First-principles data

1. In4Sn4Bi3Sb [P-43m], at 0.5 GPa: PET-OMat-S (machine-learned potential) volume 34 Å³ per atom
2. chalcopyrite CuInS2 [I-42d], +2% uniaxial strain along [100]: GGA-PBEsol volume 21 Å³ per atom; vs measured: unstrained CuInS2 (I-42d): volume 21.04 Å³/atom (diffraction)
3. CrCoPt6 [P4mm], -1% biaxial strain in the (001) plane: PET-OMat-S (machine-learned potential) volume 15 Å³ per atom
4. MgCdZn4Se6 [#156], -2.25% strain applied along the [1-100] axis: GGA-PBEsol volume 24 Å³ per atom